First-principles data

At the DFT-PBEsol level, HfSiC2 (P-4m2, No. 115) (biaxially strained by +1.5% in the (001) plane) shows a shear modulus (Hill average) of 45.64 GPa, a Young's modulus (Hill average) of 125.4 GPa, an elastic constant C11 of 297.7 GPa, an elastic constant C12 of 67.73 GPa, an elastic constant C13 of 127.5 GPa and an elastic constant C33 of 245.5 GPa.
According to PET-OMAD-S (machine-learned potential), hexagonal close-packed rhenium (under 4 GPa pressure) has a shear modulus (Hill average) of 137.6 GPa, a Young's modulus (Hill average) of 364.1 GPa, an elastic constant C11 of 525.4 GPa, an elastic constant C12 of 253.6 GPa, an elastic constant C13 of 249.4 GPa and an elastic constant C33 of 532.0 GPa. Measurements on Re (P63/mmc) at ambient pressure find a shear modulus of 181 GPa (polycrystal, 298 K), a C11 of 612.5 GPa (single crystal, 300 K) and a C13 of 206 GPa (single crystal, 300 K). Measurements on Re (hcp, P63/mmc) at ambient pressure find a Young's modulus of 460 GPa (293 K) and a C12 of 273 GPa. Measurements on Re (hexagonal, P63/mmc) at ambient pressure find a C33 of 717 GPa (single crystal, 293 K, ultrasonic).
According to DFT-PBEsol, B20 cobalt monosilicide (P2_13, No. 198) (under 4.5 GPa pressure) has a shear modulus (Hill average) of 136.1 GPa, a Young's modulus (Hill average) of 348.3 GPa, an elastic constant C11 of 442.0 GPa, an elastic constant C12 of 173.5 GPa, an elastic constant C44 of 137.4 GPa and a Poisson's ratio (Hill average) of 0.279. Experimentally, CoSi (P213) at ambient pressure has a C11 of 345.3 GPa (single crystal, 300 K), a C12 of 133.2 GPa (single crystal, 6.5 K, sound velocities) and a C44 of 115.9 GPa (single crystal, 300 K).
At the PET-OMAD-S (machine-learned potential) level, C40 NbSi2 (P6422) shows a shear modulus (Hill average) of 118.8 GPa, a Young's modulus (Hill average) of 286.0 GPa, an elastic constant C11 of 308.3 GPa, an elastic constant C12 of 58.32 GPa, an elastic constant C13 of 90.86 GPa and an elastic constant C33 of 361.9 GPa. Measurements on it find a shear modulus of 153.2 GPa (single crystal, resonant ultrasound spectroscopy), a Young's modulus of 362 GPa, a C11 of 380.2 GPa (single crystal, resonant ultrasound spectroscopy), a C12 of 75.9 GPa (single crystal, resonant ultrasound spectroscopy), a C13 of 88.3 GPa (single crystal, resonant ultrasound spectroscopy) and a C33 of 468 GPa (single crystal, resonant ultrasound spectroscopy).
According to PET-OMAD-S (machine-learned potential), defect chalcopyrite cadmium selenogallate has a shear modulus (Hill average) of 19.88 GPa, a Young's modulus (Hill average) of 50.27 GPa, an elastic constant C11 of 52.19 GPa, an elastic constant C12 of 22.49 GPa, an elastic constant C13 of 29.56 GPa and an elastic constant C33 of 53.08 GPa.
At the DFT-PBEsol level, TlBiS2 (R-3m) shows a shear modulus (Hill average) of 24.72 GPa, a Young's modulus (Hill average) of 63.22 GPa, an elastic constant C11 of 87.27 GPa, an elastic constant C12 of 26.36 GPa and an elastic constant C13 of 35.03 GPa.
According to PET-MAD-S 1.6 (machine-learned potential), Cu3Ir (Pm-3m, No. 221) has a shear modulus (Hill average) of 75.41 GPa, a Young's modulus (Hill average) of 199.9 GPa, a highest zone-centre vibration of the computed cell of 244.7 cm⁻¹, an energy of mixing from Ir and Cu in the Fm-3m structure of 65.61 meV/atom, a Poisson's ratio (Hill average) of 0.326 and a longitudinal speed of sound in a polycrystal of 4.732 km/s.
At the PET-OMAD-S (machine-learned potential) level, LiAlSi (F-43m, No. 216) shows a shear modulus (Hill average) of 50.93 GPa, a Young's modulus (Hill average) of 121.8 GPa, an elastic constant C11 of 126.2 GPa, an elastic constant C12 of 37.14 GPa, an elastic constant C44 of 55.69 GPa and a Poisson's ratio (Hill average) of 0.196.
At the PET-OMAD-S (machine-learned potential) level, β-potassium bismuth disulfide shows a shear modulus (Hill average) of 24.39 GPa, a Young's modulus (Hill average) of 60.73 GPa, an elastic constant C11 of 77.05 GPa, an elastic constant C12 of 21.06 GPa, an elastic constant C13 of 23.85 GPa and an elastic constant C33 of 66.34 GPa.
At the PET-OMAD-S (machine-learned potential) level, Mg3PbS4 (Pm-3m, No. 221) shows a shear modulus (Hill average) of 40.89 GPa, a Young's modulus (Hill average) of 102.0 GPa, a highest zone-centre vibration of the computed cell of 263.8 cm⁻¹, an energy of mixing from PbS and MgS in the Fm-3m structure of 139.0 meV/atom, a Poisson's ratio (Hill average) of 0.248 and a longitudinal speed of sound in a polycrystal of 5.359 km/s.
At the PET-OMAD-S (machine-learned potential) level, wurtzite BeO (P63mc) shows a shear modulus (Hill average) of 143.1 GPa, a Young's modulus (Hill average) of 349.6 GPa, an elastic constant C11 of 413.7 GPa, an elastic constant C12 of 125.4 GPa, an elastic constant C13 of 82.49 GPa and an elastic constant C33 of 476.7 GPa. Experimentally, it has a shear modulus of 162 GPa, a Young's modulus of 350 GPa (ceramic, 99.5% pure), a C11 of 460 GPa (from X-ray data), a C12 of 126.5 GPa (wurtzite, 298 K, ultrasonic), a C13 of 88.5 GPa (wurtzite, 298 K, ultrasonic) and a C33 of 491.6 GPa (wurtzite, 298 K, ultrasonic).
According to PET-OMAD-S (machine-learned potential), TaNbC2 (R-3m) has a shear modulus (Hill average) of 143.6 GPa, a Young's modulus (Hill average) of 369.7 GPa, an elastic constant C11 of 474.1 GPa, an elastic constant C12 of 178.0 GPa, an elastic constant C13 of 220.2 GPa and an elastic constant C33 of 423.7 GPa.
At the DFT-r2SCAN level, RbO3I (R3m, No. 160) shows a shear modulus (Hill average) of 17.28 GPa, a Young's modulus (Hill average) of 42.84 GPa, an elastic constant C11 of 53.68 GPa, an elastic constant C12 of 17.79 GPa, an elastic constant C13 of 16.75 GPa and an elastic constant C33 of 39.59 GPa.
At the PBE+D3(BJ) level, 1T-tin(IV) selenide shows a shear modulus (Hill average) of 19.24 GPa, a Young's modulus (Hill average) of 48.75 GPa, an elastic constant C11 of 102.3 GPa, an elastic constant C12 of 28.53 GPa, an elastic constant C13 of 18.90 GPa and an elastic constant C33 of 31.45 GPa.
According to PET-OMAD-S (machine-learned potential), Cd2HgSeTe2 (I-4m2, No. 119) has a shear modulus (Hill average) of 12.32 GPa, a Young's modulus (Hill average) of 33.76 GPa, an elastic constant C11 of 64.89 GPa, an elastic constant C12 of 26.72 GPa, an elastic constant C13 of 38.70 GPa and an elastic constant C33 of 50.78 GPa.
According to DFT (LDA), fluorite-type strontium dichloride (Fm-3m, No. 225) has a shear modulus (Hill average) of 16.78 GPa, a Young's modulus (Hill average) of 44.69 GPa, an elastic constant C11 of 82.02 GPa, an elastic constant C12 of 25.33 GPa, an elastic constant C44 of 11.65 GPa and a highest zone-centre vibration of the computed cell of 217.0 cm⁻¹. Experiment gives it a shear modulus of 14.34 GPa (fluorite, single crystal, 300 K, isotropic Hill average from single-crystal elastic constants, ultrasonic pulse), a C11 of 70.2 GPa (195 K, ultrasonic pulse echo), a C12 of 16 GPa (fluorite, single crystal, 300 K, ultrasonic) and a C44 of 9.72 GPa.
According to DFT-PBEsol, CuAu-ordered In0.5Ga0.5Sb has a shear modulus (Hill average) of 24.10 GPa, a Young's modulus (Hill average) of 61.67 GPa, an elastic constant C11 of 81.63 GPa, an elastic constant C12 of 22.26 GPa, an elastic constant C13 of 35.51 GPa and an elastic constant C33 of 69.70 GPa.
At the MACE-MPA-0 (machine-learned potential) level, TiTa2Ru3 (P4/mmm, No. 123) shows a shear modulus (Hill average) of 65.74 GPa, a Young's modulus (Hill average) of 179.4 GPa, an elastic constant C11 of 362.6 GPa, an elastic constant C12 of 162.4 GPa, an elastic constant C13 of 172.7 GPa and an elastic constant C33 of 265.6 GPa.
According to DFT-PBE, rock-salt strontium monoselenide (Fm-3m, No. 225) has a shear modulus (Hill average) of 27.18 GPa, a Young's modulus (Hill average) of 66.90 GPa, an elastic constant C11 of 93.43 GPa, an elastic constant C12 of 15.35 GPa, an elastic constant C44 of 21.26 GPa and a highest zone-centre vibration of the computed cell of 139.8 cm⁻¹.
According to DFT-PBEsol, lutetium orthoarsenate (I4_1/amd, No. 141) has a shear modulus (Hill average) of 64.15 GPa, a Young's modulus (Hill average) of 167.9 GPa, an elastic constant C11 of 257.6 GPa, an elastic constant C12 of 46.22 GPa and an elastic constant C13 of 100.7 GPa.
According to MACE-MPA-0 (machine-learned potential), Ir2N (Fm-3m, No. 225) (remark: doubtful: the cell is unstable against strain in DFT) has a shear modulus (Hill average) of 90.76 GPa, a Young's modulus (Hill average) of 250.3 GPa, an elastic constant C11 of 730.7 GPa, an elastic constant C12 of 151.7 GPa, an elastic constant C44 of 30.46 GPa and a Poisson's ratio (Hill average) of 0.379.
According to PET-OMAD-S (machine-learned potential), Ca4SeO3 (Pm-3m, No. 221) has a shear modulus (Hill average) of 58.06 GPa, a Young's modulus (Hill average) of 140.5 GPa, a highest zone-centre vibration of the computed cell of 408.3 cm⁻¹, a Poisson's ratio (Hill average) of 0.210, a longitudinal speed of sound in a polycrystal of 6.732 km/s and a transverse speed of sound in a polycrystal of 4.078 km/s.
At the DFT-PBEsol level, Sr2ZnN2 (I4/mmm) shows a shear modulus (Hill average) of 37.46 GPa, a Young's modulus (Hill average) of 95.84 GPa, an elastic constant C11 of 126.7 GPa, an elastic constant C12 of 35.00 GPa, an elastic constant C13 of 38.47 GPa and an elastic constant C33 of 183.0 GPa.
At the PET-OMat-S (machine-learned potential) level, spinel cadmium aluminum oxide shows a shear modulus (Hill average) of 72.38 GPa, a Young's modulus (Hill average) of 191.4 GPa, an elastic constant C11 of 237.5 GPa, an elastic constant C12 of 150.2 GPa, an elastic constant C44 of 101.7 GPa and a Poisson's ratio (Hill average) of 0.322.
According to DFT-PBEsol, CuAu-ordered In0.5Ga0.5P (P-4m2, No. 115) has a shear modulus (Hill average) of 40.45 GPa, a Young's modulus (Hill average) of 102.8 GPa, an elastic constant C11 of 135.8 GPa, an elastic constant C12 of 30.20 GPa and an elastic constant C13 of 56.45 GPa.
At the PET-OMAD-S (machine-learned potential) level, half-Heusler yttrium platinum bismuth shows a shear modulus (Hill average) of 45.01 GPa, a Young's modulus (Hill average) of 115.9 GPa, an elastic constant C11 of 147.2 GPa, an elastic constant C12 of 63.10 GPa, an elastic constant C44 of 47.09 GPa and a Poisson's ratio (Hill average) of 0.288.
According to DFT-PBEsol, K4CdSb2 (R-3m, No. 166) has a shear modulus (Hill average) of 6.18 GPa, a Young's modulus (Hill average) of 16.14 GPa, an elastic constant C11 of 24.62 GPa, an elastic constant C12 of 7.89 GPa and an elastic constant C13 of 6.49 GPa.
According to PET-OMAD-S (machine-learned potential), Ga2NP (R3m, No. 160) has a shear modulus (Hill average) of 56.08 GPa, a Young's modulus (Hill average) of 143.5 GPa, an elastic constant C11 of 178.7 GPa, an elastic constant C12 of 64.14 GPa, an elastic constant C13 of 64.48 GPa and an elastic constant C33 of 240.5 GPa.
At the DFT (LDA) level, ordered YAs0.25P0.75 (Pm-3m, No. 221) shows a shear modulus (Hill average) of 63.50 GPa, a Young's modulus (Hill average) of 155.7 GPa, a highest zone-centre vibration of the computed cell of 279.4 cm⁻¹, an energy of mixing from YAs and YP in the Fm-3m structure of 7.121 meV/atom, a Poisson's ratio (Hill average) of 0.226 and a longitudinal speed of sound in a polycrystal of 6.010 km/s.
At the DFT-PBEsol level, hexagonal diamond Si (P63/mmc) (+3% biaxial strain in the (0001) plane) shows a shear modulus (Hill average) of 58.48 GPa, a Young's modulus (Hill average) of 139.3 GPa, an elastic constant C11 of 158.7 GPa, an elastic constant C12 of 34.61 GPa and an elastic constant C13 of 24.27 GPa. Measurements on unstrained Si (Fd-3m) find a shear modulus of 66.2 GPa and a Young's modulus of 165 GPa (bulk).
According to DFT-PBEsol, ordered In0.5Al0.5N (R-3m, No. 166) (biaxially strained by +1% in the (0001) plane) has a shear modulus (Hill average) of 127.2 GPa, a Young's modulus (Hill average) of 314.9 GPa, an elastic constant C11 of 381.4 GPa, an elastic constant C12 of 122.1 GPa and an elastic constant C13 of 86.54 GPa.
According to DFT-PBEsol, rhombohedral aluminium carbide (R-3m, No. 166) has a shear modulus (Hill average) of 114.9 GPa, a Young's modulus (Hill average) of 279.9 GPa, an elastic constant C11 of 331.4 GPa, an elastic constant C12 of 120.0 GPa and an elastic constant C13 of 53.36 GPa.